Computed values

1. monoclinic PbBaN2C2S2Cl2 (Pm, No. 6), under uniaxial strain of -0.8% in the [010] direction: WC theoretical E_g 2.69 eV
2. monoclinic Ca2Mg4AsBi3 (Cm, No. 8), under uniaxial strain of +2.4% in the [001] direction: PBE cell volume per atom 29.2 Å3/atom
3. monoclinic CoGe2NiSi4 (Pm, No. 6): PBE DOS near E_F (about ±0.2 eV) 0.387 states/eV per atom
4. orthorhombic ordered Si0.5Ge0.5 (Pmm2, No. 25): Tersoff (force field) (remark: without LO-TO splitting) ω_max(Γ) 503 cm^-1 [observed: Si0.5Ge0.5 (diamond-type random alloy, Fd-3m): highest zone-centre phonon 490 cm⁻¹ (film, 300 K, Raman scattering)]
5. orthorhombic Nb7ZrN8 (Cmmm, No. 65): revTPSS DOS near E_F (about ±0.4 eV) 0.442 states/eV per atom
6. orthorhombic SnNiAg2 (Pmn21, No. 31): PET-OMat-S (machine-learned potential) cell volume per atom 17.0 Å3/atom
7. monoclinic TaSbO5 (Pm, No. 6), under uniaxial strain of +2.4% in the [010] direction: PBE lowest zone-centre optic mode frequency (negative when imaginary) -136.1 cm^-1
8. SnGeSeTe, 2D sheet, uniaxial strain ε_yy = -0.8%, y in-plane and ⊥ shortest lattice vector: LDA theoretical direct gap E_g,dir 0.705 eV
9. tetragonal NaInO (P4/mmm, No. 123), +2.4% isotropic strain within the (001) plane: PBEsol cell volume per atom 17.3 Å3/atom
10. D022 Pd3Nb, -2.4% isotropic strain within the (100) plane: PBEsol cell volume per atom 14.7 Å3/atom [observed: unstrained Pd3Nb (I4/mmm): volume 14.90 Å³/atom (diffraction)]
11. CdHgSTe (P3m1), -0.5% biaxial strain in the (0001) plane: Stillinger-Weber (force field) cell volume per atom 28.9 Å3/atom
12. wurtzite InAs (P63mc), +0.75% shear strain between [1-100] and [11-20]: LDA (remark: without LO-TO splitting) ω_max(Γ) 217 cm^-1 [observed: InAs (P63mc): highest zone-centre phonon 217.2 cm⁻¹ (nanostructure, 78 K, Raman scattering)]
13. rock-salt HfN: PBEsol DOS near E_F (about ±0.2 eV) 0.302 states/eV per atom, ⟨v_F⟩ 10.94 10⁵ m/s
14. monoclinic Ni2Co2Zr3Sr3 (Cm, No. 8): PBEsol unit cell dimension a 14.28 Å, lattice parameter b 3.602 Å, c-axis lattice parameter 9.925 Å, crystal density 5.613 g cm⁻³, average nearest-neighbour interatomic distance 2.576 Å, conventional-cell β 116.5 degrees
15. monoclinic GaCo2CuO4 (C2/m, No. 12): PET-MAD-S 1.6 (machine-learned potential) cell volume per atom 10.0 Å3/atom
16. rhombohedral SnMgN2 (R3m, No. 160): PW91 (remark: without LO-TO splitting) ω_max(Γ) 632 cm^-1